DFT results

Formula	Symmetry	System	experiment	Method	Remark	E_f [eV/atom]
monoclinic Ni4Pt2GeSi5	Pm	-	-	r²SCAN	doubtful: it includes the strain energy of another functional's geometry	-0.40
Co2B	I4/mcm	-	-	optB88-vdW	doubtful: it includes the strain energy of another functional's geometry	-0.23
gamma-indium(II) selenide	-	ultrathin sheet, 1 monolayer	-	PBE+D3	doubtful: it includes the strain energy of another functional's geometry	-0.48
GeBi2Te4	R3m	sheet, 1 layer	-	PET-MAD-S 1.6 (machine-learned potential)	doubtful: it includes the strain energy of another functional's geometry	-0.18
orthorhombic InGaAs2	Pmc21	-	-	GGA-PBE	-	-0.27
monoclinic Sc4AlGaN6	Cm	-	-	revPBE	-	-1.48
Y2ScInN4	I4/mmm	-	-	PET-OMat-S (machine-learned potential)	-	-1.27
monoclinic Ti3MoSi2C6	C2	-	-	PET-MAD-S 1.6 (machine-learned potential)	-	-0.11
1T-chromium ditelluride	P-3m1	ultrathin sheet, 1 monolayer	-	r2SCAN+rVV10	doubtful: it includes the strain energy of another functional's geometry	-0.24
γ-caesium lead triiodide	-	-	formation enthalpy = -538.9 kJ/mol (solution calorimetry in DMSO)	r²SCAN	doubtful: it includes the strain energy of another functional's geometry	-1.35
HgZnSe2	P3m1	-	-	GGA-PBE	doubtful: it includes the strain energy of another functional's geometry	-0.42
triclinic As2S3 (arsenious sulfide)	P-1	-	As2S3 (α, orpiment, P21/c): formation enthalpy = -0.178 eV/atom (298.15 K)	DFT-LDA	doubtful: it includes the strain energy of another functional's geometry	-0.17
monoclinic Mg2ZnCl6	C2/m	ultrathin sheet, 1 monolayer	-	PET-OMat-S+D3(BJ) (machine-learned potential)	-	-1.83
tetragonal Sr2ZrTiO6	P4mm	-	-	GGA-PBEsol	doubtful: it includes the strain energy of another functional's geometry	-3.30
tetragonal La3In4Ge	I4/mcm	-	-	PET-OMAD-S (machine-learned potential)	-	-0.58
MnP-type platinum monosilicide	-	-	formation enthalpy = -120 kJ/mol (298.15 K)	GGA-PBE	-	-0.64
monoclinic SiGeN2O	P21	-	-	GGA-PBE	-	-1.05
orthorhombic RhCo2Ni2	Immm	-	-	GGA-PBEsol	-	0.04
cubic Li4Mg8Ga3Ag	Pm-3m	-	-	PET-MAD-S 1.6 (machine-learned potential)	-	-0.21
hexagonal NiFe	P-6m2	-	-	GGA-PBE	doubtful: it includes the strain energy of another functional's geometry	0.01
c-boron nitride	-	-	formation enthalpy = -266.8 kJ/mol (cubic (c-BN), 298 K, fluorine combustion calorimetry)	DFT-LDA	-	-1.56
Hg3O2Cl2	P21/c	-	-	GGA-PBE	doubtful	-0.43
tetragonal Fe2SSe	P4mm	ultrathin sheet, 1 monolayer	-	GGA-PBE	doubtful: it includes the strain energy of another functional's geometry	-0.37
cubic LiAu3	Pm-3m	-	-	SevenNet-l3i5 (machine-learned potential)	-	-0.36
Ga4Al4SiGe3O20	P1	-	-	r²SCAN	-	-2.47
Hf2Sn2Te3SSe4	-	ultrathin sheet	-	DFT-LDA	doubtful: it includes the strain energy of another functional's geometry	-0.61
orthorhombic Fe2NiB3	Cmcm	-	-	GGA-PBE	doubtful: it includes the strain energy of another functional's geometry	-0.33
tetragonal CsK	P4/mmm	-	-	PBEsol+D3(BJ)	-	0.00
GeSb2Te4	R3m	sheet, 1 layer	-	SCAN	doubtful: it includes the strain energy of another functional's geometry	-0.06
monoclinic Zr4CN3	C2/m	-	-	MACE-MPA-0 (machine-learned potential)	-	-1.49
rhombohedral CdZn3S3Se	R3m	-	-	WC	-	-0.77
rhombohedral GeBiSbTe4	R3m	-	-	GGA-PBE	doubtful: it includes the strain energy of another functional's geometry	-0.15